Calculated properties

[r2SCAN] wolframite InTaO4 in P2/c, Nb substituting for Ta, 1 in 4: substitution energy = 0.72 eV
[r2SCAN] triclinic RbSe3 in P-1, no. 2: reciprocal of the direction-averaged inverse hole effective mass = 1.662 m_0
[PET-OMat-S (machine-learned potential)] orthorhombic Co3FePd3 in Imm2, no. 44, (010) surface plane, 8.9 Å thin film: E_surf = 1.94 J/m2
[PET-MAD-S 1.6 (machine-learned potential)] K2LiInAs2 in Cmce: volume per atom = 26.7 A^3/atom; vs experiment: volume = 26.55 Å³/atom (diffraction)